Calculated properties

When Au2Al (Fm-3m) is calculated with MS2, the mean density of states in a window of roughly ±0.2 eV centred on EF is 0.333 states/eV per atom and the Fermi velocity averaged over the Fermi surface is 13.16 10⁵ m/s.

We ran r²SCAN+rVV10 on AgCuCdGeSe2S2 (C2) and found that its directionally averaged hole effective mass (harmonic mean) is 0.243 mₑ and its energy of mixing ΔE_mix (reference states: AgCuCdGeSe4 and AgCuCdGeS4, both in space group I-4) is 4.763 meV/atom.

When Cd2HgSe3 (Cc) is calculated with DFT (r2SCAN), the frequency of the lowest Γ-point optical mode (negative values denote imaginary frequencies) is 23.68 1/cm.

We ran r²SCAN-L on WMoO4 (Cmmm) (-2.25% [001] uniaxial strain) and found that its mean density of states in a window of roughly ±0.2 eV centred on EF is 0.278 states/eV per atom and its uniaxial stress (tension positive) is -9.767 GPa.

We ran DFT (PBEsol) on CoNiW2Sb4 (P-3m1) and found that its calculated band gap is 0.00 eV.

When PdIrGe (P4/nmm) is calculated with LDA (VWN), the mean density of states in a window of roughly ±0.2 eV centred on EF is 0.668 states/eV per atom.

When PbAl2O4 (P6_322) is calculated with MACE-MPA-0 (machine-learned potential), the volume is 14.6 Å³/atom. In the lab, PbAl2O4 (P1) shows a volume of 14.14 Å³/atom (diffraction).

We ran DFT-LDA on ScSb (P6_3/mmc) and found that its mean density of states in a window of roughly ±0.2 eV centred on EF is 0.251 states/eV per atom and its Fermi velocity averaged over the Fermi surface is 5.106 10⁵ m/s.